- NiCu2Hg in P4/mmm, No. 123: DFT-PBE crystallographic density Dx 11.60 g/cm^3, mean nearest-neighbour distance 2.674 Å, a 3.781 Å, cell parameter along the c axis 3.870 Å, mean Hg-site bond distance (CN = 12) 2.695 Å
- Ga3B2P5 in R3m, No. 160: DFT-PBE crystallographic density Dx 3.753 g/cm^3, mean nearest-neighbour distance 2.137 Å, a 3.622 Å, cell parameter along the c axis 45.06 Å, mean B-site bond distance (CN = 4) 2.124 Å
- Ni6Si2Ge in P-6, No. 174: DFT-PBEsol crystallographic density Dx 8.055 g/cm^3, mean nearest-neighbour distance 2.321 Å, a 6.348 Å, cell parameter along the c axis 2.841 Å, mean first-shell distance ⟨R⟩ for the Ni site 2.457 Å
- Ba2ZrTiO6 in P4/mmm, No. 123: DFT-PBE crystallographic density Dx 5.986 g/cm^3, mean nearest-neighbour distance 2.206 Å, a 5.830 Å, cell parameter along the c axis 4.160 Å, mean Ba-site bond distance (CN = 12) 2.924 Å
- NaBaInP2 in P-4m2, No. 115: DFT-PBEsol crystallographic density Dx 3.361 g/cm^3, mean nearest-neighbour distance 2.971 Å, a 5.004 Å, cell parameter along the c axis 6.651 Å, mean Na-site bond distance (CN = 6) 3.150 Å
- TaS2 in P63mc: PBE+D3(BJ) crystallographic density Dx 7.282 g/cm^3, mean nearest-neighbour distance 2.466 Å, a 3.302 Å, cell parameter along the c axis 23.68 Å, mean S-site bond distance (CN = 3) 2.467 Å [experiment: TaS2 (phase not stated): density = 6.86 g/cm³]
- LiNbO3-type zinc tin trioxide in R3c, No. 161: DFT-PBE crystallographic density Dx 6.585 g/cm^3, mean nearest-neighbour distance 2.027 Å, a 5.342 Å, cell parameter along the c axis 14.21 Å, shortest Sn–X distance (X any atom) 2.072 Å [experiment: a = 5.262, c = 14.003 Å (powder)]
- MgGeSn2O6 in R3, No. 146: rev-vdW-DF2 crystallographic density Dx 5.748 g/cm^3, mean nearest-neighbour distance 2.085 Å, a 5.435 Å, cell parameter along the c axis 14.58 Å, mean Sn-site bond distance (CN = 6) 2.108 Å